Calculated properties

When KTlPb2Cl6 in R3 is calculated with LDA (remark: doubtful), the average ε∞ is 3.887, the n_avg (long-wavelength limit, mean over directions) is 1.972 and the double refraction (ne − no) is -0.036.
We ran r2SCAN on the nickel hafnium arsenide Ni₂HfAs₂ in P-3m1 and found that its enthalpy of formation is -0.6 eV/atom.
When KMgBi in P4/nmm is calculated with PET-MAD-S 1.6 (machine-learned potential), the mean atomic volume is 33 Å³/atom.
We ran PBEsol on ordered Ga₀.₅Al₀.₅BAs₂ in Pm and found that its mean atomic volume is 18 Å³/atom.
We ran SOGGA on the Mo-In compound Mo₃In in P4/mmm (lattice fixed to that of Ta₃In) and found that its calculated E_gap is 0.0 eV.
We ran PBEsol+DMFT on In₂Ni₄Ir₂BC in I4/mmm and found that its largest screened d-shell local moment in the paramagnetic phase is 0.066 μ_B, its largest instantaneous d-shell magnetic moment is 1.005 μ_B and its m*/m_band is 1.211.
We ran r2SCAN+D3(BJ) on the titanium tin sulfide TiSn₂S₆ in C2/m and found that its unit-cell parameter a is 13.25 Å, its unit-cell edge length b is 3.577 Å, its cell length c is 8.649 Å, its density is 4.014 g/cm^3, its mean nearest-neighbour (NN) spacing is 2.497 Å and its angle between the a and c axes of the conventional cell is 105.4 °.
We ran LDA on the scandium lead tantalum oxide ScPb₂TaO₆ in Amm2 and found that its mean atomic volume is 13 Å³/atom.
When CsTlGeCl5Br in Imm2 is calculated with PBEsol (remark: without LO-TO splitting), the highest Γ-point phonon frequency is 297 1/cm.
We ran r2SCAN+D3(BJ) on the nickel oxide NiO₂ in P6₃mc (+1.5% (0001) biaxial strain) (remark: without LO-TO splitting) and found that its highest Γ-point phonon frequency is 676 1/cm.
We ran r2SCAN on the Sc-Au-Rh compound Sc₃Au₂Rh in P4/mmm and found that its product of resistivity and electron mean free path along the c direction is 12.77 10⁻¹⁶ Ω m².
When Ruddlesden-Popper TiSr₂O₄ in I4/mmm is calculated with r2SCAN, the unit-cell parameter a is 3.889 Å, the cell length c is 12.59 Å, the density is 5.011 g/cm^3, the mean nearest-neighbour (NN) spacing is 2.109 Å, the minimum first-shell coordination distance d_min of Ti is 1.944 Å and the maximum distance from Ti to its first-shell neighbors is 1.987 Å. In the lab, TiSr2O4 (I4/mmm) shows a = 3.886, c = 12.597 Å (K2NiF4 type) and a density of 4.7 g/cm³.
We ran RPA@r2SCAN on the Ta-Zn-Ga compound TaZnGa₂ in P4/mmm and found that its enthalpy of formation is -0.1 eV/atom.
We ran r2SCAN+rVV10 on the Ti-Co compound Ti₂Co in I4/mmm and found that its density of states within about 0.2 eV of the Fermi energy is 0.765 states/eV per atom, its Fermi-surface average of vF is 3.388 10⁵ m/s, its spin polarization P close to the Fermi level is 2.43 % and its highest spin moment of any atom is 1.220 μ_B.
When the strontium ruthenium hydride Sr₂RuH₆ in Fm-3m (+2% (001) biaxial strain) is calculated with r2SCAN+D3(BJ)-ATM, the mean atomic volume is 12 Å³/atom. Experimentally, unstrained Sr2RuH6 (Fm-3m) has a volume of 12.19 Å³/atom (diffraction).
We ran HSE06 on the Zr-Pt compound ZrPt₂ in Immm (lattice fixed to that of NbPt₂) and found that its density of states within about 0.2 eV of the Fermi energy is 0.394 states/eV per atom and its Fermi-surface average of vF is 7.294 10⁵ m/s.
When the strontium chromium carbide SrCr₂C₂ in I4/mmm (-0.5% (001) biaxial strain) is calculated with PBEsol (remark: without LO-TO splitting), the highest Γ-point phonon frequency is 625 1/cm.
We ran r2SCAN on BSi₂As in I-42d and found that its G_VRH is 95.89 GPa, its isotropic Young's modulus in the Voigt–Reuss–Hill (VRH) scheme is 224.7 GPa, its elastic stiffness constant C11 is 214.0 GPa, its elastic stiffness constant C12 is 63.89 GPa and its elastic stiffness constant C13 is 65.35 GPa.
When ordered TiW₀.₅Mo₀.₅SSe₃ in Pmm2 is calculated with HSE06+D3(BJ), the density of states within about 0.4 eV of the Fermi energy is 0.273 states/eV per atom.
We ran MACE-MPA-0 (machine-learned potential) on the sodium cerium sulfide NaCeS₂ in R-3m (remark: without LO-TO splitting) and found that its highest Γ-point phonon frequency is 233 1/cm.
When the Co-Cu compound Co₇Cu in Fm-3m is calculated with PBEsol, the density of states within about 0.2 eV of the Fermi energy is 1.149 states/eV per atom, the spin polarization P close to the Fermi level is -72.37 % and the highest spin moment of any atom is 1.646 μ_B.
We ran HSE06+D3(BJ) on Ag2ZrCl6 in R-3 (+1% biaxial strain in the (0001) plane) and found that its calculated minimum direct energy gap is 4.241 eV, its E_strain is 0.624 meV per atom and its average in-plane normal stress (+ tensile, − compressive) is 0.433 GPa.
We ran vdW-DF2 on InAlGaAs2Sb in Cm and found that its ΔE_mix vs. Cm InGa₂As₂Sb and Cm InAl₂As₂Sb is 4.864 meV per atom.
We ran RS-DDH on PbSrS₂O₈ in P-3m1 and found that its calculated E_gap is 7.1 eV.
We ran MACE-MPA-0 (machine-learned potential) on the Nb-Ni compound NbNi₃ in P6₃/mmc and found that its enthalpy of formation is -0.3 eV/atom. As measured, NbNi3 (δ) has a formation enthalpy of -130 kJ/mol.
When the W-Pt compound WPt₅ in P-62m (P = 4.5 GPa) is calculated with HSE06 (remark: without LO-TO splitting), the highest Γ-point phonon frequency is 196 1/cm.
When orthorhombic SiS₂ (under uniaxial strain of -0.75% in the [010] direction) is calculated with PBEsol+D3(BJ) (remark: doubtful: it relaxed to a cell whose proportions differ from the given one's by over 8%), the E_strain is 0.038 meV per atom and the σ_uniaxial (tensile > 0) is -0.040 GPa.
When ordered PbSnTe₀.₅SSe₀.₅ in Cm is calculated with r2SCAN (remark: doubtful), the effective mass of electrons is 0.15 m₀.
When wurtz-stannite ZnAg₂SiS₄ is calculated with PBEsol+D3 (remark: without LO-TO splitting), the highest Γ-point phonon frequency is 551 1/cm.
When HgNaSbTe₄ in I-4 is calculated with LDA, the elastic stiffness constant C11 is 21.58 GPa, the elastic stiffness constant C12 is 18.44 GPa, the elastic stiffness constant C13 is 10.94 GPa, the elastic stiffness constant C33 is 11.23 GPa and the elastic stiffness constant C44 is 7.11 GPa.
When 2H-SiC (-1.5% (11-20) biaxial strain) is calculated with Tersoff (force field), the E_strain is 8.443 meV per atom and the average in-plane normal stress (+ tensile, − compressive) is -9.179 GPa.
When In4SbP3 in Pm-3m (on the lattice of In4SbAs3) is calculated with PBEsol+SOC, the calculated E_gap is 0.0 eV.